Calculated properties

At the WC level, SrMg2SbBi (P3m1) shows an average volume per atom of 30.6 Å³ per atom.

At the vdW-DF-C09 level, Rb2LiInBr2Cl4 (P-1) shows an average volume per atom of 26.9 Å³ per atom.

At the r2SCAN50 level, Ca3NAs (P63/mmc) shows an average volume per atom of 22.0 Å³ per atom. Experiment gives Ca3NAs (Pnma) a volume of 21.45 Å³/atom (diffraction).

At the LDA level, zinc selenide (+2% (110) biaxial strain) shows an average volume per atom of 22.0 Å³ per atom. Experiment gives unstrained ZnSe (F-43m) a volume of 22.76 Å³/atom (diffraction).